Formula & Space group & Case & Functional & Remark & Result & experimental value \\
\hline
Mg3Bi intermetallic & Pm-3m & (111) slab, 13.2 Å slab & DFT (PBEsol) & - & mean distance to the nearest neighbour 3.183 Å; distance between the film's outermost nuclei 10.46 Å; shortest distance between two atoms 3.124 Å & - \\
Mo2SSe3 & P-3m1 & neutral S vacancy (V_{S}), 36-atom cell, μi = μi(pure element) & optB88-vdW & doubtful: it includes the strain energy of another functional's geometry & formation energy 3.25 eV & - \\
gallium aluminum arsenide GaAlAs2 & Cm & - & SevenNet-l3i5 (machine-learned potential) & - & formation energy -0.43 eV per atom & - \\
NiAs-type magnesium telluride (10-10) & P6_3/mmc & 10.9 Å slab & HSE06 hybrid DFT & - & computed smallest direct gap 2.360 eV & bulk MgTe (F-43m): band gap 3.5 eV (quoted in the Experimental column of Table 1) \\
lanthanum scandium ruthenium oxide LaSc2RuO6 & R3 & - & HSEsol & doubtful & computed widest gap near the Fermi level 2.272 eV & - \\
hafnium titanium nitride HfTiN2 & Pmmn & - & DFT (PBEsol) & - & density of states within about 0.4 eV of the Fermi level 0.348 states/eV per atom & - \\
YHf2Zr intermetallic & P-6m2 & - & MACE-MPA-0 (machine-learned potential) & - & volume 24.7 Å³ per atom & - \\
titanium vanadium silicide Ti3V2Si3 & P6_3/mcm & Cr replacing vanadium (Cr_{V}), substitution level 1/8 & DFT (PBEsol) & - & lattice constant a 7.260 Å; lattice constant c 4.877 Å; mean distance from the doped site to its 8 nearest neighbours 2.484 Å; change in volume per atom -0.624 % & - \\
nickel monoboride (001) & Cmcm & 5.9 Å slab & DFT (PBE) & doubtful: it includes the strain energy of another functional's geometry & surface energy 2.45 J/m² & - \\
InTe & R3m & sheet, 2 layers & r2SCAN+D3(BJ) & - & electron affinity 3.94 eV & - \\
molybdenum ruthenium nickel silicide Mo3RuNi2Si3 & P3m1 & - & DFT (PBE) & - & lattice constant a 3.955 Å; lattice constant c 10.11 Å & - \\
platinum nickel silicide PtNiSi2 & Pmn2_1 & Zn replacing Ni (Zn_{Ni}), substitution level 1/8 & DFT-LDA & - & substitution energy 2.00 eV & - \\
WMoSe4 & Pmma & sheet, 2 layers & HSE06@PBE & - & electron affinity 3.58 eV & - \\
yttrium orthotantalate (100) & P2_1 & 15.5 Å slab & HSE06@PBE & - & ionization potential 7.95 eV & - \\
Cd2HfGeO6 & R3 & - & MACE-MPA-0+D3(BJ) (machine-learned potential) & - & shear modulus (Hill average) 83.23 GPa; Young's modulus (Hill average) 214.8 GPa; elastic constant C11 326.7 GPa; elastic constant C12 143.8 GPa; elastic constant C13 108.6 GPa; elastic constant C33 210.7 GPa & - \\
niobium tungsten selenide NbWSe4 & P-6m2 & neutral W vacancy (V_{W}), 24-atom cell, μi = μi(pure element) & rVV10 & - & formation energy 3.92 eV & - \\